{"compound": "WSeTe", "space_group": "P-6m2, hexagonal", "method": "PBE+D3(BJ)", "V/N [Å³ per atom]": 22.0}
{"compound": "PdPtCd₄Zn₂", "space_group": "Pmm2, orthorhombic", "system": "1/1 superlattice", "method": "r2SCAN meta-GGA", "V/N [Å³ per atom]": 17.3}
{"compound": "Pd", "space_group": "Fm-3m", "experimental value": "volume 14.71 Å³/atom (diffraction)", "method": "vdW-DF", "V/N [Å³ per atom]": 16.3}
{"compound": "TaVCN", "space_group": "Pmn21", "system": "1 + 1 superlattice", "method": "GGA-PBEsol", "V/N [Å³ per atom]": 9.9}
{"compound": "V₄C₂AsP", "space_group": "P-6m2, hexagonal", "system": "1/1 superlattice", "method": "PET-OMAD-S (machine-learned potential)", "V/N [Å³ per atom]": 11.2}
{"compound": "TaNb₃BiAsP₂", "space_group": "Pm, monoclinic", "system": "2/2 superlattice", "method": "PET-OMAD-S (machine-learned potential)", "V/N [Å³ per atom]": 17.7}
{"compound": "YScAlN₃", "space_group": "P2/m, monoclinic", "system": "1/1 superlattice", "method": "PET-OMAD-S (machine-learned potential)", "V/N [Å³ per atom]": 11.3}
{"compound": "GaAlP₂", "space_group": "Pmc2₁, orthorhombic", "method": "DFT-LDA", "V/N [Å³ per atom]": 19.9}
{"compound": "Ba₂CuO₂Te", "space_group": "P4/mmm, tetragonal", "method": "GGA-PBE", "V/N [Å³ per atom]": 22.9}
{"compound": "TaNbRe₂", "space_group": "C2/m, monoclinic", "method": "GGA-PBEsol", "V/N [Å³ per atom]": 15.9}
{"compound": "Ga₃SbAs₂", "space_group": "P3m1, trigonal", "method": "GGA-PBE", "V/N [Å³ per atom]": 25.8}
{"compound": "PtNiCu", "space_group": "P3m1", "method": "PET-OMat-S (machine-learned potential)", "V/N [Å³ per atom]": 13.0}